{"formula": "Pt2STe", "case": "ultrathin sheet, uniaxial Δa/a0 = -1%, with a the shortest lattice vector", "xc": "DFT-PBEsol", "mean distance to the nearest neighbour [Å]": 2.448, "height between the outermost atoms [Å]": 3.889, "shortest distance from Te to its first shell of neighbours [Å]": 2.576, "longest distance from Te to its first shell of neighbours [Å]": 2.577, "transverse strain in the plane [%]": 0.582}
{"formula": "Ag2CuSn", "sg": "Pmm2, #25", "case": "uniaxial strain ε = -1% along [001]", "xc": "DFT (r2SCAN)", "volume [Å³ per atom]": 17.3}
{"formula": "MgSnO2", "sg": "P21/m, #11", "case": "at 9 GPa", "xc": "DFT (LDA)", "calculated smallest direct gap [eV]": 1.940}
{"formula": "Hf2ZrNbO8", "sg": "Pmm2, #25", "xc": "DFT-PBEsol", "longest distance from Zr to its first shell of neighbours [Å]": 2.072}
{"formula": "cubic GaAs", "measured": "volume 22.59 Å³/atom (diffraction)", "xc": "GFN1-xTB (tight binding)", "volume [Å³ per atom]": 24.1}
{"formula": "beta-ReCl4", "case": "uniaxial strain ε = +1% along [001]", "xc": "PBE+D3(BJ)", "energy relative to the unstrained cell [meV/atom]": 0.024, "uniaxial stress, positive in tension [GPa]": 0.166}
{"formula": "PtPdSi2", "sg": "Pmc21, #26", "case": "(010)-plane biaxial strain: +2.4%", "xc": "DFT-PBEsol", "calculated band gap [eV]": 0.00}
{"formula": "HfMoN2", "sg": "P-3m1, #164", "case": "uniaxial strain ε = +1.5% along [1-100]", "xc": "SCAN", "remark": "doubtful", "mean Fermi velocity [10⁵ m/s]": 3.500}
{"formula": "Ge13Si3", "sg": "Cm, #8", "xc": "DFT (LDA)", "remark": "doubtful: the gap is so narrow that the bands may be crossed or inverted", "calculated band gap [eV]": 0.03}
{"formula": "Mn3SeO6", "sg": "R-3", "xc": "CHGNet 0.3.0 (machine-learned potential)", "elastic constant C44 [GPa]": 40.00, "Poisson's ratio (Hill average)": 0.359, "longitudinal speed of sound in a polycrystal [km/s]": 6.133, "transverse speed of sound in a polycrystal [km/s]": 2.879, "elastic Debye temperature [K]": 423.5}
{"formula": "4H-SiC", "sg": "P63mc, #186", "case": "uniaxial strain ε = +3% along [0001]", "measured": "SiC (4-layer polytype, P63mc): size of the birefringence 0.0543 (doped, at 584 nm, interference fringes in a prism); unstrained SiC (4H, P63mc): electronic permittivity 6.78 (along c), refractive index 2.698 (at 498 nm)", "xc": "PBE+D3(BJ)", "mean electronic relative permittivity": 7.211, "long-wavelength refractive index (mean over directions)": 2.685, "birefringence (extraordinary less ordinary index)": 0.107}
{"formula": "antifluorite K2O", "xc": "PET-OMAD-S (machine-learned potential)", "lowest optical phonon at the zone centre (negative if imaginary) [cm⁻¹]": 153.3}